DFT results

Task: estimate the MACE-MPA-0 (machine-learned potential) result for a (11-20) slab of δ-WN (space group P-6m2, no. 187) (d_slab = 5.7 Å).
Answer: surface energy σ 2.11 J/m2

Q: What does PBEsol give for a neutral Hf vacancy in TiHf2Si6 (space group C222) (36-atom cell)?
A: The density of states within about 0.4 eV of the Fermi energy is 0.435 states/eV per atom.

Q: What does PBEsol give for Ru2GaP (space group P21, no. 4)?
A: The VRH shear modulus G is 85.68 GPa, the VRH Young's modulus is 224.7 GPa, the Voigt-Reuss-Hill Poisson ratio ν_VRH is 0.311, the polycrystalline P-wave velocity is 5.784 km s⁻¹, the shear sound speed (polycrystalline) is 3.028 km s⁻¹ and the θD from the mean sound velocity is 424.0 K.

Task: estimate the PBE result for a (001) slab of strontianite (SrCO3) (d_slab = 17.0 Å).
Answer: surface energy σ 0.56 J/m2

Q: What does rSCAN give for O substituting for N in Ga2NP (space group R3m) (1 in 7) (remark: doubtful: it includes the strain energy of another functional's geometry)?
A: The substitutional energy is -1.89 eV.

Q: What does r2SCAN give for the Bi_Sn defect in ordered Sn0.25Si0.75 (space group C2/m, no. 12) (1 in every 8 substituted)?
A: The density of states within about 0.4 eV of the Fermi energy is 0.197 states/eV per atom.

Q: What does PBEsol give for BaSr2TiMoO8 (space group R3m, no. 160) (remark: doubtful)?
A: The effective mass of electrons is 3.44 m_0.

In experiments on WMoS2Se2 (alloy, P63/mmc), the optical gap is 1.74 eV (nanostructure, UV-Vis absorbance).
Task: estimate the HSE06@PBE result for a sheet of WMoS2Se2 (space group Cm) (1 layer).
Answer: theoretical Eg (direct) 2.269 eV

Q: What does r2SCAN give for the (100) surface of Ba2Ni5Ge4 (space group C2/m) (16.2 Å film) (remark: doubtful: it includes the strain energy of another functional's geometry)?
A: The surface energy σ is 1.05 J/m2.

Experimentally, YNbO4 (C2/c) has a band gap of 4.55 eV (monoclinic fergusonite, powder, UV-vis diffuse reflectance).
Task: estimate the HSE06@PBE result for monoclinic YNbO4.
Answer: theoretical max. energy gap near EF 5.632 eV and theoretical HOMO-LUMO energy gap ΔEHL 5.632 eV

Q: What does PBEsol give for HfTiTaNbB8 (space group Pmmm)?
A: The mass per unit volume is 8.945 g/cc, the mean distance to the closest neighbouring atom is 1.985 angstrom, the unit-cell parameter a is 3.082 angstrom, the b lattice parameter is 5.342 angstrom, the c-axis length is 6.615 angstrom and the average distance d_avg from Ti to the 12 nearest atoms is 2.418 angstrom.

Q: What does LDA give for the (10-10) surface of NiFe (space group R-3m) (5.0 Å film)?
A: The density of states within about 0.2 eV of the Fermi energy is 1.110 states/eV per atom, the electron spin polarization in an energy window around EF is -67.94 % and the largest local magnetic moment (spin contribution) is 2.980 μB.

Task: estimate the PBE result for GaAl4As4Sb (space group R3m, no. 160).
Answer: hole effective mass mh* harmonically averaged over directions 0.195 m_0

Task: estimate the r2SCAN result for CdSnP2 chalcopyrite.
Answer: average volume per atom 25.5 A^3/atom

Task: estimate the PBE result for Fe substituting for Al (site 2 of 3) in In3Al3PAs5 (space group P3m1) (1 in 9) (remark: doubtful).
Answer: substitutional energy 2.03 eV

In experiments on bulk SnO (P4/nmm), the smallest direct gap is 2.5 eV.
Q: What does r2SCAN+rVV10 give for a 2D sheet of SnO (space group Pmn21, no. 31) (1 monolayer)?
A: The theoretical Eg (direct) is 3.158 eV.